First-principles data

DFT (LDA) gives spinel CdAl$_{2}$O$_{4}$ (uniaxial strain ε = +0.8% along [001]) a mean atomic volume of 10.3 Å^3/atom. DFT-PBE predicts that CsGaF4 in I-4m2 has a mean atomic volume of 21.8 Å^3/atom. DFT-PBEsol gives double perovskite Ba$_{2}$YTaO$_{6}$ in Fm-3m, cubic a mean atomic volume of 14.9 Å^3/atom. rVV10 gives Ni$_{2}$FeClBr$_{5}$ in P3m1, trigonal a mean atomic volume of 23.5 Å^3/atom. DFT-PBE predicts that C14 Laves phase NbFe$_{2}$ has a mean atomic volume of 13.1 Å^3/atom. Experimentally, Fe5Si3 (P63/mcm) has a volume of 11.58 Å³/atom (diffraction). DFT-PBE gives xifengite (Fe$_{5}$Si$_{3}$) a mean atomic volume of 11.4 Å^3/atom. MACE-MPA-0 (machine-learned potential) gives ordered W$_{0.5}$Mo$_{0.5}$ in Cmmm, orthorhombic (uniaxial strain ε = +0.5% along [001]) a mean atomic volume of 15.9 Å^3/atom. Experimentally, BaTiO3 (Amm2) has a volume of 12.87 Å³/atom (diffraction). SCAN gives BaTiO3 in Amm2 a mean atomic volume of 13.1 Å^3/atom. Experiment gives Ag2Te (P21/c) a volume of 22.56 Å³/atom (297 K, diffraction). DFT (LDA) predicts that antifluorite Ag$_{2}$Te in Fm-3m, cubic has a mean atomic volume of 23.2 Å^3/atom. As measured, Al (Fm-3m) has a volume of 16.60 Å³/atom (diffraction). DFT (r2SCAN) gives Al in Fm-3m a mean atomic volume of 15.9 Å^3/atom. GFN1-xTB (tight binding) gives Si7C in P-43m (+2% uniaxial strain along [001]) a mean atomic volume of 19.0 Å^3/atom. Experimentally, unstrained LiTi2O4 (Fd-3m) has a volume of 10.55 Å³/atom (diffraction). RPBE predicts that spinel LiTi$_{2}$O$_{4}$ (+0.75% (001) biaxial strain) has a mean atomic volume of 11.2 Å^3/atom. Measurements on AlAs (F-43m) find a volume of 22.67 Å³/atom (diffraction). DFT-PBE gives B8 AlAs a mean atomic volume of 18.6 Å^3/atom. As measured, unstrained RbCl (Fm-3m) has a volume of 35.63 Å³/atom (diffraction). DFT-PBE gives CsCl-type RbCl (+2% (111) biaxial strain) a mean atomic volume of 32.7 Å^3/atom. DFT-PBEsol predicts that Hf$_{3}$Ge$_{3}$N$_{8}$ in R-3m, rhombohedral has a mean atomic volume of 11.6 Å^3/atom. DFT-PBE predicts that KSnAsCl$_{2}$ in P-6m2, hexagonal has a mean atomic volume of 33.4 Å^3/atom.